| Crystal | Symmetry | System | experimental value | Method | Remark | Result |
|---|---|---|---|---|---|---|
| BiTi2LaO6 | Cm | - | - | SevenNet-l3i5 (machine-learned potential) | - | lowest optical phonon at the zone centre (negative if imaginary) -31.37 cm⁻¹ |
| Hg2PCl | P3m1 | - | - | DFT-PBEsol | - | volume 28.0 Å³ per atom |
| InSc2GaN4 | P4/mmm | - | - | SevenNet-0 (machine-learned potential) | - | energy of formation -0.93 eV per atom |
| ZrHfN2Br2 | - | nanosheet, +1.5% in-plane uniaxial strain perpendicular to the shortest lattice vector | - | DFT-r2SCAN | - | electron affinity 4.37 eV |
| K2TaNbO6 | Fm-3m | -2.4% biaxial strain in the (001) plane | unstrained KTa0.5Nb0.5O3 (alloy): band gap 3.6 eV | DFT (LDA) | - | theoretical band gap 1.75 eV |
| Na4IrO4 | I4/m | - | - | revPBE | - | net moment 0.33 μB per atom |
| Pd | Fm-3m | at 6 GPa | Pd (Fm-3m) at ambient pressure: band gap 0 eV (a metal, no gap) | PBE+SOC | - | theoretical band gap 0.00 eV |
| Zr3GeO8 | Cmmm | - | - | DFT-HSE06 | - | theoretical band gap 4.00 eV |
| Ti2LaKO6 | Amm2 | +1% (001) biaxial strain | - | DFT-r2SCAN | - | volume 12.1 Å³ per atom |
| AuGaS2 | P3m1 | - | - | DFT-r2SCAN | - | density of states within about 0.2 eV of the Fermi level 0.130 states/eV per atom |
| rhombohedral Sb | R-3m | +2% biaxial strain in the (0001) plane | unstrained Sb (rhombohedral beta-phase (grey arsenic type), R-3m): highest zone-centre phonon 149.2 cm⁻¹ (Raman spectroscopy) | SevenNet-0 (machine-learned potential) | without LO-TO splitting | top optical phonon 127 cm⁻¹ |
| K2NiF4-type ZrBa2S4 | - | +0.5% (001) biaxial strain | - | PET-OMAD-S (machine-learned potential) | - | volume 27.3 Å³ per atom |